Computed values

We ran r²SCAN on ScNbO4 (Pnc2) and found that its cell volume per atom is 12 Å³/atom.
We ran PBEsol on lanthanum ferrite (R3̄c, No. 167) and found that its enthalpy of formation is -2.5 eV atom⁻¹. Measurements on LaFeO3 (Pnma) find a formation enthalpy of -1374 kJ/mol (298 K).
When Cl₈H₄N₂S₆ (C2, No. 5) is calculated with r2SCAN+rVV10, the ρ is 1.93 g/cc, the decomposition energy (negative if stable) is 197 meV per atom and the E_coh is 2.59 eV atom⁻¹.
We ran r²SCAN on CrNaS (P4/nmm, No. 129) and found that its ρ is 3.28 g/cc, its E_coh is 3.29 eV atom⁻¹ and its total density of states (TDOS) at E_F is 0.037 per eV per atom.